Calculated properties

[DFT-PBE] MoWN2 (No. 156): theoretical density = 10.76 g/cm3, nearest-neighbor distance averaged over all atoms = 1.993 Å, a = 2.946 Å, c-axis length = 6.323 Å, mean bond length between the W site and its 4 nearest neighbours = 2.055 Å
[DFT-PBEsol] MoSnPbO6 (No. 149): theoretical density = 6.678 g/cm3, nearest-neighbor distance averaged over all atoms = 2.011 Å, a = 5.361 Å, c-axis length = 5.174 Å, mean bond length between the Pb site and its 6 nearest neighbours = 2.541 Å
[DFT-PBE] Zn5STe4 (R3m): theoretical density = 5.229 g/cm3, nearest-neighbor distance averaged over all atoms = 2.577 Å, a = 4.279 Å, c-axis length = 52.23 Å, mean bond length between the Zn site and its 4 nearest neighbours = 2.620 Å
[DFT-PBE] InGaLi2I6 (No. 225): theoretical density = 3.777 g/cm3, nearest-neighbor distance averaged over all atoms = 3.221 Å, a = 11.91 Å, mean bond length between the Ga site and its 6 nearest neighbours = 2.981 Å
[DFT-PBEsol] LaKO2 (No. 166): theoretical density = 4.788 g/cm3, nearest-neighbor distance averaged over all atoms = 2.543 Å, a = 3.690 Å, c-axis length = 18.53 Å, mean bond length between the K site and its 6 nearest neighbours = 2.856 Å; vs experimental value: density 4.68 g/cm³ (α-NaFeO2 type, powder, directly measured, not X-ray density), a = 3.7, c = 18.71 Å (α-NaFeO2 type, X-ray powder diffraction)
[PBE+D3(BJ)] Sb2S3 (No. 12): theoretical density = 4.734 g/cm3, nearest-neighbor distance averaged over all atoms = 2.514 Å, a = 14.01 Å, unit-cell parameter b = 3.796 Å, c-axis length = 9.003 Å, β (conventional cell) = 95.66 deg; vs experimental value: Sb2S3 (black, Pnma): density 4.6 g/cm³ (298 K)
[DFT-PBEsol] NbTiAlC (P3m1): theoretical density = 5.357 g/cm3, nearest-neighbor distance averaged over all atoms = 2.307 Å, a = 3.054 Å, c-axis length = 27.59 Å
[PBE+D3(BJ)] W3LiS6 (No. 164): theoretical density = 7.731 g/cm3, nearest-neighbor distance averaged over all atoms = 2.429 Å, a = 3.204 Å, c-axis length = 18.14 Å, mean bond length between the W site and its 6 nearest neighbours = 2.431 Å
[DFT-PBE] CoAuAl6 (P-6m2): theoretical density = 5.432 g/cm3, nearest-neighbor distance averaged over all atoms = 2.481 Å, a = 4.328 Å, c-axis length = 7.873 Å, mean bond length between the Au site and its 11 nearest neighbours = 2.760 Å
[DFT-PBE] AlInPSb (No. 25): theoretical density = 4.373 g/cm3, nearest-neighbor distance averaged over all atoms = 2.550 Å, a = 4.245 Å, unit-cell parameter b = 4.322 Å, c-axis length = 6.096 Å, mean bond length between the Al site and its 4 nearest neighbours = 2.561 Å
[DFT-r2SCAN] B2 RuAl (Pm-3m): theoretical density = 8.019 g/cm3, nearest-neighbor distance averaged over all atoms = 2.583 Å, a = 2.982 Å, mean bond length between the Ru site and its 8 nearest neighbours = 2.583 Å; vs experimental value: density 7.95 g/cm³ (B2), a = 2.992 Å (diffraction)
[DFT-r2SCAN] AlGaIn3N5 (No. 160): theoretical density = 6.194 g/cm3, nearest-neighbor distance averaged over all atoms = 2.009 Å, a = 3.372 Å, c-axis length = 41.75 Å, mean bond length between the N site and its 4 nearest neighbours = 2.075 Å
[DFT-r2SCAN] AlPtY (No. 189): theoretical density = 8.764 g/cm3, nearest-neighbor distance averaged over all atoms = 2.763 Å, a = 7.037 Å, c-axis length = 4.122 Å, mean bond length between the Al site and its 4 nearest neighbours = 2.700 Å
[DFT-PBE] Al3ScO6 (No. 146): theoretical density = 3.886 g/cm3, nearest-neighbor distance averaged over all atoms = 1.900 Å, a = 4.958 Å, c-axis length = 13.36 Å, mean bond length between the Sc site and its 6 nearest neighbours = 2.125 Å
[DFT-PBEsol] TiSiO4 (No. 26): theoretical density = 2.067 g/cm3, nearest-neighbor distance averaged over all atoms = 1.683 Å, a = 5.630 Å, unit-cell parameter b = 7.634 Å, c-axis length = 5.231 Å, mean bond length between the Ti site and its 4 nearest neighbours = 1.803 Å
[DFT-PBE] Cu2CoRu (No. 225): theoretical density = 9.568 g/cm3, nearest-neighbor distance averaged over all atoms = 2.529 Å, a = 5.841 Å, mean bond length between the Cu site and its 8 nearest neighbours = 2.529 Å
[DFT-PBE] fct PtCo: theoretical density = 15.63 g/cm3, nearest-neighbor distance averaged over all atoms = 2.663 Å, a = 2.691 Å, c-axis length = 3.726 Å, shortest interatomic distance involving Pt = 2.663 Å; vs experimental value: a = 2.691, c = 3.684 Å (diffraction); PtCo (phase not stated): density 15.7 g/cm³ (X-ray density)
[DFT-PBEsol] Ba2TaHfO6 (P4/mmm): theoretical density = 8.737 g/cm3, nearest-neighbor distance averaged over all atoms = 2.215 Å, a = 4.104 Å, c-axis length = 8.237 Å, mean bond length between the Hf site and its 6 nearest neighbours = 2.065 Å
[DFT-PBEsol] chalcopyrite GaCuS2: theoretical density = 4.407 g/cm3, nearest-neighbor distance averaged over all atoms = 2.285 Å, a = 5.310 Å, c-axis length = 10.55 Å, mean bond length between the S site and its 4 nearest neighbours = 2.295 Å; vs experimental value: density 4.35 g/cm³ (chalcopyrite), a = 5.34, c = 10.47 Å (experimental value quoted from Hahn et al.)
[DFT-PBE] CdHgSe2 (P3m1): theoretical density = 6.439 g/cm3, nearest-neighbor distance averaged over all atoms = 2.698 Å, a = 4.413 Å, c-axis length = 7.202 Å, mean bond length between the Se site and its 4 nearest neighbours = 2.702 Å
[DFT (LDA)] cubic perovskite MnRbF3, +1% uniaxial strain parallel to [110]: theoretical density = 4.666 g/cm3, nearest-neighbor distance averaged over all atoms = 2.230 Å, shortest Rb–X distance (X in the first shell) = 2.902 Å, maximum distance from Rb to its first-shell neighbors = 2.943 Å, mean transverse normal strain = -0.312 %; vs experimental value: unstrained MnRbF3 (cubic perovskite, Pm-3m): density 4.317 g/cm³ (300 K, X-ray density)
[DFT-PBEsol] CuCo2 (C2/m): theoretical density = 9.399 g/cm3, nearest-neighbor distance averaged over all atoms = 2.420 Å, a = 10.75 Å, unit-cell parameter b = 2.465 Å, c-axis length = 4.962 Å, β (conventional cell) = 102.9 deg
[DFT-r2SCAN] Li2InGaO4 (C2/m): theoretical density = 5.490 g/cm3, nearest-neighbor distance averaged over all atoms = 2.041 Å, a = 9.899 Å, unit-cell parameter b = 3.021 Å, c-axis length = 5.364 Å, β (conventional cell) = 98.30 deg
[DFT-PBEsol] Co2P (No. 225), (001) biaxial strain, ε = +2.25%: theoretical density = 7.236 g/cm3, nearest-neighbor distance averaged over all atoms = 2.231 Å, shortest P–X distance (X in the first shell) = 2.231 Å, maximum distance from P to its first-shell neighbors = 2.231 Å, εzz (z normal to the (001) plane) = -1.219 %; vs experimental value: unstrained Co2P (Pnma): density 7.55 g/cm³ (theoretical density)
[rev-vdW-DF2] WNbS2Se2 (P3m1): theoretical density = 6.950 g/cm3, nearest-neighbor distance averaged over all atoms = 2.490 Å, a = 3.309 Å, c-axis length = 12.57 Å, mean bond length between the Nb site and its 6 nearest neighbours = 2.526 Å
[DFT-PBEsol] Pd2TaZrSi4 (No. 6): theoretical density = 7.959 g/cm3, nearest-neighbor distance averaged over all atoms = 2.510 Å, a = 4.841 Å, unit-cell parameter b = 3.643 Å, c-axis length = 7.068 Å, β (conventional cell) = 91.20 deg
[DFT-PBE] RuSi2 (No. 225): theoretical density = 5.698 g/cm3, nearest-neighbor distance averaged over all atoms = 2.460 Å, a = 5.681 Å, mean bond length between the Ru site and its 8 nearest neighbours = 2.460 Å
[DFT-PBE] InSc2N3 (No. 12), C2/m ordered phase, 50% dissimilar pairs: theoretical density = 5.666 g/cm3, nearest-neighbor distance averaged over all atoms = 2.257 Å, a = 16.79 Å, unit-cell parameter b = 3.245 Å, c-axis length = 5.621 Å, β (conventional cell) = 109.1 deg
[DFT-PBEsol] CTi2O6 (No. 5): theoretical density = 2.800 g/cm3, nearest-neighbor distance averaged over all atoms = 1.564 Å, a = 8.257 Å, unit-cell parameter b = 5.403 Å, c-axis length = 5.426 Å, β (conventional cell) = 93.47 deg
[DFT-PBEsol] Co7Mo4Ta2 (No. 160): theoretical density = 11.78 g/cm3, nearest-neighbor distance averaged over all atoms = 2.455 Å, a = 4.728 Å, c-axis length = 25.31 Å, average first-shell bond length around the Ta site = 2.792 Å
[DFT-PBEsol] Co8NbTi3 (No. 160): theoretical density = 8.299 g/cm3, nearest-neighbor distance averaged over all atoms = 2.440 Å, a = 4.644 Å, c-axis length = 22.75 Å, mean bond length between the Nb site and its 16 nearest neighbours = 2.761 Å
[DFT-PBE] W5N6 (No. 193): theoretical density = 14.10 g/cm3, nearest-neighbor distance averaged over all atoms = 2.124 Å, a = 4.929 Å, c-axis length = 11.23 Å, mean bond length between the W site and its 6 nearest neighbours = 2.147 Å